## CuAu-I ordered In0.5Ga0.5As (#115)
DD-r2SCANH with spin-orbit coupling results
calculated band gap Eg: 0.60 eV
measured: In0.5Ga0.5As (alloy, F-43m): band gap = 0.81 eV

## BiNi2Sc5 (#140)
DFT (r2SCAN) results
calculated band gap Eg: 0.00 eV

## B2C2Mg (#58)
hybrid DFT (HSE06) results
calculated band gap Eg: 2.25 eV

## Ca4O9Ta2 (#165)
G0W0 with spin-orbit coupling results
calculated band gap Eg: 7.02 eV

## Ba3Mn2O9Ru (#12)
r2SCAN+U results
calculated band gap Eg: 0.58 eV

## Au3BiSr2 (#59)
DFT (r2SCAN) results
calculated band gap Eg: 0.00 eV

## Ga2In3Sr3 (#63)
DFT (r2SCAN) results
calculated band gap Eg: 0.00 eV

## Mn2AlCr3Se8 (R-3m)
hybrid DFT (HSE06) results
calculated band gap Eg: 1.14 eV

## Ca2Ge4Ir4Y (#121)
DFT (r2SCAN) results
calculated band gap Eg: 0.00 eV

## Bi12SiO20 (I23)
hybrid DFT (HSE06) results
calculated band gap Eg: 3.68 eV
measured: band gap = 3.25 eV (sillenite, single crystal)

## Ca2O4Zr (#55)
DD-r2SCANH with spin-orbit coupling results
calculated band gap Eg: 6.66 eV

## Cl8MnNa6 (#225)
hybrid DFT (HSE06) results
calculated band gap Eg: 5.41 eV

## K2GeSi6O15 (P-1)
DD-RSH-CAM with spin-orbit coupling results
calculated band gap Eg: 9.27 eV

## Ba3O9Te2 (#194)
r2SCAN+rVV10 results
calculated band gap Eg: 3.41 eV

## CaGaN (P4/nmm)
DFT (r2SCAN) results
calculated band gap Eg: 0.00 eV

## RhSbSe (#198)
DD-r2SCANH with spin-orbit coupling results
calculated band gap Eg: 1.04 eV

## O3Rb2Sn2 (#199)
hybrid DFT (HSE06) results
calculated band gap Eg: 2.04 eV

## Ni6VW (#25)
DFT (r2SCAN) results
calculated band gap Eg: 0.00 eV

## LaPd4Sb2 (P42/mnm)
DFT (r2SCAN) results
calculated band gap Eg: 0.00 eV

## Ga2Se4Sr (#66)
hybrid DFT (HSE06) results
calculated band gap Eg: 2.78 eV

## ordered InSb0.5As0.5 (#122)
HSE06+D3 results
calculated band gap Eg: 0.54 eV
measured: InSb0.5As0.5 (alloy, zinc blende, F-43m): band gap = 0.11 eV (film, 5 K, magneto-infrared transmission)

## orthorhombic CaO3Zr (#62)
PBE0 results
calculated band gap Eg: 6.43 eV

## Ca2P2Zn (#36)
TASK results
calculated band gap Eg: 1.81 eV

## F3In (#167)
hybrid DFT (HSE06) results
calculated band gap Eg: 6.32 eV
measured: band gap = 8.2 eV